* hexagonal In$_{2}$Te (space group #194): DFT-PBEsol atomic volume 30 Å^3/atom
* hexagonal Ti$_{4}$C$_{2}$PSe (space group #187): DFT-PBEsol atomic volume 13 Å^3/atom
* trigonal CsPdO$_{6}$Cl (space group #149): DFT-PBEsol atomic volume 15 Å^3/atom
* monoclinic GeH$_{3}$BCl$_{5}$AsSi (space group #11), at 1 GPa: r2SCAN+D3(BJ) atomic volume 22 Å^3/atom
* B1 indium arsenide: PET-OMAD-S (machine-learned potential) atomic volume 23 Å^3/atom; vs experimental value: InAs (F-43m): volume 27.79 Å³/atom (diffraction)
* orthorhombic Fe$_{2}$Ni$_{2}$OsIr$_{7}$ (space group #35): DFT-PBEsol atomic volume 13 Å^3/atom
* rhombohedral CaYSe$_{2}$ (space group #166), +3% biaxial strain in the (0001) plane: PET-MAD-S 1.6 (machine-learned potential) atomic volume 26 Å^3/atom
* orthorhombic V$_{2}$Pt$_{3}$ (space group #71), at 3 GPa: PET-OMAD-S (machine-learned potential) atomic volume 14 Å^3/atom
* cubic Ru$_{2}$NiAl (space group #225): DFT-PBEsol atomic volume 13 Å^3/atom
* trigonal ordered ZrS$_{0.2}$Se$_{1.8}$ (space group #156), at 4.5 GPa: GFN1-xTB (tight binding) (remark: doubtful: it relaxed to a cell whose proportions differ from the given one's by over 8%) atomic volume 22 Å^3/atom
* Au2AgSb (space group P4/mmm): DFT-r2SCAN atomic volume 20 Å^3/atom
* Sr3TiFe2O9 (space group P4/mmm), -0.8% uniaxial strain along [110]: DFT-r2SCAN atomic volume 11 Å^3/atom
* tetragonal YPdAl$_{5}$ (space group #123), +1% uniaxial strain along [100]: PET-OMAD-S (machine-learned potential) atomic volume 18 Å^3/atom
* tetragonal DyNiSb (space group #131): DFT-PBEsol atomic volume 22 Å^3/atom; vs experimental value: DyNiSb (F-43m): volume 20.92 Å³/atom (diffraction)
* rhombohedral Sc$_{2}$Rh$_{4}$ZnAl (space group #166): DFT-PBEsol atomic volume 15 Å^3/atom
* tetragonal Ba$_{2}$TiRuO$_{6}$ (space group #123), P4/mmm order with 67% unlike pairs: DFT-PBEsol atomic volume 12 Å^3/atom
* C8H5ClN4 (space group P-1), at 3 GPa: vdW-DF3-opt2 atomic volume 9 Å^3/atom
* monoclinic barium indate (Ba$_{2}$In$_{2}$O$_{5}$) (space group #14): DFT-r2SCAN atomic volume 23 Å^3/atom; vs experimental value: Ba2In2O5 (Ima2): volume 16.97 Å³/atom (diffraction)
* hexagonal cadmium oxide (CdO) (space group #186), at 8 GPa: DFT-PBEsol atomic volume 15 Å^3/atom; vs experimental value: CdO (Fm-3m) at ambient pressure: volume 12.94 Å³/atom (diffraction)
* TiNbSb (space group I4mm): DFT-PBEsol atomic volume 18 Å^3/atom
* monoclinic GeCl$_{2}$Br$_{2}$ (space group #15), at 4.5 GPa: HSE06+D3 atomic volume 25 Å^3/atom
* AuAlTeSe (space group P4mm), at 4 GPa: DFT-r2SCAN atomic volume 21 Å^3/atom
* trigonal AuAgCl$_{6}$ (space group #149): DFT-PBEsol atomic volume 23 Å^3/atom
* Rb6GaBAs4 (space group C2): DFT-r2SCAN atomic volume 38 Å^3/atom